{"compound": "Cd2 Hg2 S2 Se3 Zn1", "space_group": "Cm, No. 8", "method": "TPSSh", "calculated smallest valence-to-conduction band gap at the same k-point [eV]": 0.809}
{"compound": "S3 Sn4 Te1", "space_group": "Amm2, No. 38", "method": "mBJ", "remark": "doubtful: the gap is so narrow that the bands may be crossed or inverted", "calculated smallest valence-to-conduction band gap at the same k-point [eV]": 0.092}
{"compound": "Ge3 Ni1 Pt2 Zr3", "space_group": "P3m1, No. 156", "system": "+1% (11-20) biaxial strain", "method": "DSH+SOC", "calculated smallest valence-to-conduction band gap at the same k-point [eV]": 1.453}
{"compound": "α-PbO", "space_group": "P4/nmm, No. 129", "system": "uniaxial ε_[110] = +2%, ε_⊥ = 0", "method": "rVV10", "calculated smallest valence-to-conduction band gap at the same k-point [eV]": 1.976, "experiment": "unstrained PbO (P4/nmm): smallest direct gap 2.84 eV (300 K, optical absorption)"}
{"compound": "Ga2 Se1 Te1", "space_group": "P-3m1, No. 164", "method": "rev-vdW-DF2", "calculated smallest valence-to-conduction band gap at the same k-point [eV]": 0.375, "experiment": "GaTe0.5Se0.5 (alloy, monoclinic, C2/m): band gap 1.8 eV (nanostructure, photoluminescence)"}
{"compound": "Ag6 As1 O8 P1", "space_group": "R3, No. 146", "system": "-1.5% (10-10) biaxial strain", "method": "HSE06", "calculated smallest valence-to-conduction band gap at the same k-point [eV]": 1.641}
{"compound": "Al2 Cu4 Ga1 In1 S8", "space_group": "Amm2, No. 38", "system": "[100] axis strained uniaxially by -2%", "method": "PBE0-1/3", "calculated smallest valence-to-conduction band gap at the same k-point [eV]": 3.392}
{"compound": "SnCl2", "space_group": "Pnma", "system": "on the lattice of SnBr2", "method": "LDA", "calculated smallest valence-to-conduction band gap at the same k-point [eV]": 2.424, "experiment": "unstrained SnCl2 (Pnma): band gap 3.9 eV"}
{"compound": "Co2WSi3", "space_group": "P-4m2", "system": "+1.6% biaxial strain in the (001) plane", "method": "HSE06", "calculated smallest valence-to-conduction band gap at the same k-point [eV]": 1.061, "total energy per atom referenced to zero strain [meV atom⁻¹]": 7.960, "half-trace of the in-plane stress tensor (compression negative) [GPa]": 6.091}
{"compound": "La4PtO8", "space_group": "Cmmm", "system": "at 3 GPa", "method": "HSE06", "calculated smallest valence-to-conduction band gap at the same k-point [eV]": 3.525}
{"compound": "Ga8 S3 Se4 Te1", "space_group": "P3m1, No. 156", "system": "-2.4% equibiaxial strain in (0001), other strain components zero", "method": "GW (G₀W₀@r2SCAN)", "calculated smallest valence-to-conduction band gap at the same k-point [eV]": 1.465}
{"compound": "Cs1 Sb1 Te2", "space_group": "R3m, No. 160", "method": "rMGGAC", "calculated smallest valence-to-conduction band gap at the same k-point [eV]": 1.719}